Computed values

1. rhombohedral magnesium zinc selenide (MgZnSe₂) in R3̄m, #166: PBEsol volume per atom 20 Å^3/atom
2. tetragonal Ca₂TiSiO₆ in P4/mmm, #123, P4/mmm atomic arrangement with 67% mixed pairs: PET-OMAD-S (machine-learned potential) volume per atom 10 Å^3/atom [observed: Ca2TiSiO6 (Fm-3m): volume 10.17 Å³/atom (diffraction)]
3. orthorhombic lead(II) zirconate in Amm2, #38: PBE volume per atom 15 Å^3/atom [observed: volume 14.36 Å³/atom (diffraction)]
4. cubic diindium monoxide in Pn3̄m, #224, under an applied pressure of 2 GPa: MACE-MPA-0 (machine-learned potential) volume per atom 21 Å^3/atom